First-principles data

PBEsol gives γ-CuBr [F-43m] (+0.8% uniaxial strain along [110]) a crystallographic density Dx of 5.449 g cm⁻³, an average nearest-neighbor distance of 2.421 angstrom, a min. Cu–1NN distance of 2.421 angstrom, a d_max from Cu to its first coordination shell of 2.422 angstrom and a mean transverse strain ε_trans of -0.314 %. In experiments on unstrained CuBr (sphalerite, F-43m), the density is 5.06 g/cm³.

PBEsol gives ZrCuAl2 [P4/nmm] a crystallographic density Dx of 5.307 g cm⁻³, an average nearest-neighbor distance of 2.705 angstrom, a unit-cell parameter a of 4.006 angstrom, a lattice parameter c of 8.140 angstrom and an average first-shell bond length around the Al site of 2.820 angstrom.

PBEsol gives MnFePd3Co3 [P2/m] a crystallographic density Dx of 10.05 g cm⁻³, an average nearest-neighbor distance of 2.556 angstrom, a unit-cell parameter a of 5.216 angstrom, a lattice parameter b of 3.667 angstrom, a lattice parameter c of 5.241 angstrom and a lattice angle β of the conventional cell of 91.26 deg.

PBE predicts that NbTi2Si6 [C222] has a crystallographic density Dx of 4.587 g cm⁻³, an average nearest-neighbor distance of 2.573 angstrom, a unit-cell parameter a of 4.765 angstrom, a lattice parameter b of 8.224 angstrom, a lattice parameter c of 6.599 angstrom and an average nearest-neighbor distance at the 10-coordinate Ti site of 2.686 angstrom.

PBE gives Ni3Pt [P-6m2] a crystallographic density Dx of 12.37 g cm⁻³, an average nearest-neighbor distance of 2.509 angstrom, a unit-cell parameter a of 2.642 angstrom, a lattice parameter c of 8.248 angstrom and an average nearest-neighbor distance at the 12-coordinate Pt site of 2.654 angstrom.

PBEsol gives InGa2Al3P6 [Cm] a crystallographic density Dx of 3.420 g cm⁻³, an average nearest-neighbor distance of 2.372 angstrom, a unit-cell parameter a of 6.765 angstrom, a lattice parameter b of 11.71 angstrom, a lattice parameter c of 6.776 angstrom and a lattice angle β of the conventional cell of 109.6 deg.

PBEsol predicts that MnP-type cobalt monophosphide has a crystallographic density Dx of 6.748 g cm⁻³, an average nearest-neighbor distance of 2.180 angstrom, a unit-cell parameter a of 5.002 angstrom, a lattice parameter b of 3.233 angstrom, a lattice parameter c of 5.471 angstrom and an average nearest-neighbor distance at the 6-coordinate Co site of 2.268 angstrom. In experiments on it, the density is 6.24 g/cm³ (MnP type) and a = 5.08, b = 3.28, c = 5.59 Å (powder X-ray diffraction, on the paper's own axes).

PBEsol predicts that MnFe4Co5 [P2/m] (remark: doubtful) has a crystallographic density Dx of 9.307 g cm⁻³, an average nearest-neighbor distance of 2.419 angstrom, a unit-cell parameter a of 5.970 angstrom, a lattice parameter b of 2.436 angstrom, a lattice parameter c of 7.302 angstrom and a lattice angle β of the conventional cell of 105.7 deg.

PBE gives LiAuB2C2 [P-3m1] a crystallographic density Dx of 5.524 g cm⁻³, an average nearest-neighbor distance of 1.888 angstrom, a unit-cell parameter a of 2.719 angstrom, a lattice parameter c of 11.71 angstrom and an average nearest-neighbor distance at the 18-coordinate Au site of 3.843 angstrom.

PBE predicts that AuCdSn2 [P-3m1] has a crystallographic density Dx of 8.687 g cm⁻³, an average nearest-neighbor distance of 2.882 angstrom, a unit-cell parameter a of 4.582 angstrom, a lattice parameter c of 5.749 angstrom and an average nearest-neighbor distance at the 8-coordinate Cd site of 3.083 angstrom.

PBEsol predicts that Li2Ni2CS [P4mm] has a crystallographic density Dx of 4.005 g cm⁻³, an average nearest-neighbor distance of 2.130 angstrom, a unit-cell parameter a of 3.474 angstrom, a lattice parameter c of 6.023 angstrom and an average nearest-neighbor distance at the 4-coordinate Ni site of 2.162 angstrom.

PBEsol gives Cu2SnO4 [Pbam] a crystallographic density Dx of 6.658 g cm⁻³, an average nearest-neighbor distance of 2.023 angstrom, a unit-cell parameter a of 4.981 angstrom, a lattice parameter b of 9.925 angstrom, a lattice parameter c of 3.126 angstrom and an average nearest-neighbor distance at the 6-coordinate Cu site of 2.120 angstrom.

PBE+D3(BJ) gives W4As3Te2I3 [Pm] (remark: doubtful) a crystallographic density Dx of 9.610 g cm⁻³, a lattice parameter c of 13.29 angstrom and an average nearest-neighbor distance at the 3-coordinate I site of 2.893 angstrom.

PBEsol predicts that Rb2Ag2Ti2PN3 [Fmm2] has a crystallographic density Dx of 4.531 g cm⁻³, an average nearest-neighbor distance of 2.264 angstrom, a unit-cell parameter a of 7.645 angstrom, a lattice parameter b of 7.711 angstrom, a lattice parameter c of 13.81 angstrom and an average nearest-neighbor distance at the 4-coordinate Ag site of 2.224 angstrom.

PBE predicts that CoNi2Pd [Cmmm] has a crystallographic density Dx of 9.654 g cm⁻³, an average nearest-neighbor distance of 2.577 angstrom, a unit-cell parameter a of 5.159 angstrom, a lattice parameter b of 7.251 angstrom, a lattice parameter c of 2.600 angstrom and an average nearest-neighbor distance at the 12-coordinate Pd site of 2.581 angstrom.

PBEsol predicts that Cs2PbGeI6 [Fm-3m] (biaxially strained by +1% in the (001) plane) has a crystallographic density Dx of 4.839 g cm⁻³, an average nearest-neighbor distance of 3.221 angstrom, a min. I–1NN distance of 2.911 angstrom, a d_max from I to its first coordination shell of 3.154 angstrom and a strain perpendicular to the (001) plane of -0.244 %.

PBE+D3(BJ) predicts that MoReSe4 [P-6m2] has a crystallographic density Dx of 8.521 g cm⁻³, an average nearest-neighbor distance of 2.527 angstrom, a unit-cell parameter a of 3.264 angstrom, a lattice parameter c of 12.63 angstrom and an average nearest-neighbor distance at the 3-coordinate Se site of 2.527 angstrom.

PBE gives CuCo7 [P4/mmm] a crystallographic density Dx of 8.901 g cm⁻³, an average nearest-neighbor distance of 2.479 angstrom, a unit-cell parameter a of 2.499 angstrom, a lattice parameter c of 14.22 angstrom and an average nearest-neighbor distance at the 12-coordinate Cu site of 2.547 angstrom.

PBEsol gives RuCuAl [F-43m] a crystallographic density Dx of 7.226 g cm⁻³, an average nearest-neighbor distance of 2.427 angstrom, a unit-cell parameter a of 5.605 angstrom and an average nearest-neighbor distance at the 4-coordinate Ru site of 2.427 angstrom.

PBE predicts that ordered AlSb0.75As0.25 [P-43m] has a crystallographic density Dx of 3.994 g cm⁻³, an average nearest-neighbor distance of 2.594 angstrom, a unit-cell parameter a of 6.108 angstrom and an average nearest-neighbor distance at the 4-coordinate Sb site of 2.681 angstrom.

r²SCAN predicts that AlB2-type magnesium diboride [P6/mmm] has a crystallographic density Dx of 2.671 g cm⁻³, an average nearest-neighbor distance of 2.010 angstrom, a unit-cell parameter a of 3.064 angstrom, a lattice parameter c of 3.512 angstrom and an average nearest-neighbor distance at the 12-coordinate Mg site of 2.493 angstrom. Experiment gives it a density of 2.57 g/cm³ and a = 3.08, c = 3.51 Å (AlB2 type).

rVV10 predicts that manganese(II) chloride [P-3m1] (remark: not the ground state) has a crystallographic density Dx of 3.062 g cm⁻³, an average nearest-neighbor distance of 2.556 angstrom, a unit-cell parameter a of 3.705 angstrom, a lattice parameter c of 5.740 angstrom and an average nearest-neighbor distance at the 6-coordinate Mn site of 2.556 angstrom. When MnCl2 (R-3m) is measured, the density is 3 g/cm³ (298 K, X-ray lattice constants).

PBE gives Pt6InP [P4/mmm] a crystallographic density Dx of 17.15 g cm⁻³, an average nearest-neighbor distance of 2.770 angstrom, a unit-cell parameter a of 4.040 angstrom, a lattice parameter c of 7.807 angstrom and an average nearest-neighbor distance at the 12-coordinate P site of 2.779 angstrom.

PBEsol gives ordered W0.5Mo0.5O3 [Cmcm] (Cmcm-ordered, unlike-pair fraction 100%) a crystallographic density Dx of 5.620 g cm⁻³, an average nearest-neighbor distance of 1.810 angstrom, a unit-cell parameter a of 7.511 angstrom, a lattice parameter b of 7.916 angstrom and a lattice parameter c of 7.470 angstrom.

PBE gives Ba3Sr3Ge2S2 [P-4m2] a crystallographic density Dx of 3.782 g cm⁻³, an average nearest-neighbor distance of 3.074 angstrom, a unit-cell parameter a of 5.745 angstrom, a lattice parameter c of 11.76 angstrom and an average nearest-neighbor distance at the 12-coordinate Ge site of 4.104 angstrom.

r²SCAN gives Cd2CrMoO8 [I-4m2] (remark: doubtful) a crystallographic density Dx of 5.040 g cm⁻³, an average nearest-neighbor distance of 1.806 angstrom, a unit-cell parameter a of 7.097 angstrom, a lattice parameter c of 6.551 angstrom and an average nearest-neighbor distance at the 8-coordinate Cd site of 2.444 angstrom.

r²SCAN gives In2GaAlN4 [Aem2] a crystallographic density Dx of 6.077 g cm⁻³, an average nearest-neighbor distance of 1.964 angstrom, a unit-cell parameter a of 6.718 angstrom, a lattice parameter b of 6.677 angstrom and a lattice parameter c of 9.317 angstrom.

rev-vdW-DF2 gives InBN2 [Amm2] a crystallographic density Dx of 5.446 g cm⁻³, an average nearest-neighbor distance of 1.601 angstrom, a unit-cell parameter a of 2.906 angstrom, a lattice parameter b of 5.815 angstrom, a lattice parameter c of 5.545 angstrom and an average nearest-neighbor distance at the 3-coordinate In site of 2.040 angstrom.

LDA predicts that In2TaNbO8 [I-4m2] has a crystallographic density Dx of 7.313 g cm⁻³, an average nearest-neighbor distance of 1.993 angstrom, a unit-cell parameter a of 6.426 angstrom, a lattice parameter c of 6.945 angstrom and an average nearest-neighbor distance at the 4-coordinate In site of 1.990 angstrom.

PBE+D3(BJ) gives CuBi2LaSe5 [P3m1] a crystallographic density Dx of 6.974 g cm⁻³, an average nearest-neighbor distance of 2.794 angstrom, a unit-cell parameter a of 4.197 angstrom, a lattice parameter c of 15.85 angstrom and an average nearest-neighbor distance at the 6-coordinate La site of 2.980 angstrom.

rev-vdW-DF2 gives Pb3SnS4 [P4mm] a crystallographic density Dx of 7.027 g cm⁻³, an average nearest-neighbor distance of 2.821 angstrom, a unit-cell parameter a of 5.050 angstrom, a lattice parameter c of 8.048 angstrom and an average nearest-neighbor distance at the 4-coordinate S site of 2.834 angstrom.

PBE predicts that hafnium diselenide [P4_2/nmc] has a crystallographic density Dx of 7.797 g cm⁻³, an average nearest-neighbor distance of 2.671 angstrom, a unit-cell parameter a of 4.607 angstrom, a lattice parameter c of 6.751 angstrom and an average nearest-neighbor distance at the 4-coordinate Hf site of 2.671 angstrom. In the lab, HfSe2 (P-3m1) shows a density of 7.46 g/cm³.